Cu2ZnI4 [I-42m, tetragonal], uniaxially strained by +2% along [100] | r²SCAN+D3(BJ)-ATM | computed band gap: 2.16 eV; vs lab value: Cu2ZnI4 (I-42m): band gap 3.1 eV (film, optical absorption)
FePdPt2 [P4/mmm, tetragonal], uniaxially strained by +1.5% along [110] | HSE06 | computed band gap: 0.00 eV
RuNi2Al3 [P4/mmm, tetragonal] | HSE06 | computed band gap: 0.00 eV
SrRuTeO6 [P312, trigonal], at a pressure of 5 GPa | r2SCAN | computed band gap: 0.36 eV
PbCO2Cl [C2/m, monoclinic] | vdW-DF3-opt2 | computed band gap: 2.90 eV
CaYNO [P4/mmm, tetragonal] | HSE12s | computed band gap: 1.88 eV
PNO [Cc, monoclinic], (001) biaxial strain, ε = +3% | DSH | computed band gap: 8.49 eV
La3CuAl3Si2 [P-62m] | MS1 | computed band gap: 0.00 eV